First-principles data

Ni₂HfSi₂ in I4/mmm, #139 by PBEsol -> volume 13 Å³/atom
BiSbS3 in R3m by rev-vdW-DF2 -> volume 25 Å³/atom
Au2PbP2 in Cmcm by PBE -> volume 22 Å³/atom; vs measured: volume = 20.64 Å³/atom (diffraction)
ordered PbS₀.₅Se₀.₅ in Pmn2₁, #31 by PET-OMAD-S (machine-learned potential) (remark: doubtful) -> volume 27 Å³/atom
ordered InTe₀.₂₅Se₀.₆₂₅S₀.₁₂₅ in Pm, #6 by PBE+D3(BJ) -> volume 31 Å³/atom
BiSb₃Se₄Te₂ in Pm, #6 by PET-MAD-S 1.6+D3(BJ) (machine-learned potential) -> volume 29 Å³/atom
aluminum nitride (AlN) by PBE -> volume 11 Å³/atom; vs measured: volume = 10.43 Å³/atom (diffraction)
VRuO4 in P21/c by LDA -> volume 9 Å³/atom
zinc-blende Si₀.₅Ge₀.₅ by LDA -> volume 21 Å³/atom
YTaC2 in R-3m by PET-OMAD-S (machine-learned potential) -> volume 13 Å³/atom
Ba2HfZrO6 in P4/mmm by SevenNet-0 (machine-learned potential) -> volume 15 Å³/atom
WKO₃ in Pm-3m, #221 by r²SCAN+rVV10 -> volume 12 Å³/atom